Q: What does PBE give for Be4B in #129?
A: The incompressibility is 139 GPa.
As measured, Be4B (P4/nmm) has a bulk modulus of 132 GPa (ceramic, contains BeO and BeB2 impurities and some porosity).

Q: What does r²SCAN+rVV10 give for NiLiPO4 in #62?
A: The μ_spin(Ni) is 1.67 μB.
As measured, NiLiPO4 (Pnma) has an ordered moment of 2.2 μB (olivine, for Ni).

Task: estimate the optB88-vdW result for monoclinic Cu2GeS3.
Answer: incompressibility 73 GPa

Task: estimate the PBEsol result for chalcopyrite AlCuSe2.
Answer: enthalpy of formation -0.60 eV/atom

Task: estimate the rev-vdW-DF2 result for zincblende InP in #216.
Answer: incompressibility 62 GPa
As measured, InP (F-43m) has a bulk modulus of 71 GPa (from measured elastic constants).

Q: What does HSE06 give for La4FeSb2S10 in Pbcm?
A: The μ_spin(Fe) is 3.36 μB.

Q: What does AM05 give for Nb3CuO8 in #14?
A: The computed minimum direct band gap is 0.89 eV.
Experimentally, Nb3CuO8 (P21/c) has a smallest direct gap of 1.45 eV (powder, optical absorption edge).

Task: estimate the PBE+D3 result for C15 LaRu2 in Fd-3m.
Answer: μ_spin(La) 0.00 μB and μ_spin(Ru) 0.00 μB

Q: What does OFR2 give for chalcopyrite ZnGeAs2 in #122?
A: The single-crystal elastic constant C33 is 103 GPa, the single-crystal elastic constant C44 is 55.2 GPa and the single-crystal elastic constant C66 is 54.3 GPa.

Task: estimate the r²SCAN0 result for double perovskite NbAlSr2O6.
Answer: static ε_r 24.0
In the lab, NbAlSr2O6 (Fm-3m) shows a static permittivity of 31 (ceramic, microwave frequency).

Q: What does RPBE give for KI in #225?
A: The incompressibility is 8 GPa.
In experiments on KI (Fm-3m), the bulk modulus is 11.6 GPa (275 K, isothermal).

Q: What does optB86b-vdW give for rocksalt RbCl in #225?
A: The single-crystal elastic constant C33 is 44.5 GPa, the single-crystal elastic constant C44 is 4.3 GPa and the single-crystal elastic constant C66 is 4.3 GPa.
In experiments on RbCl (Fm-3m), the C44 is 4.75 GPa (B1, single crystal, 298 K, adiabatic).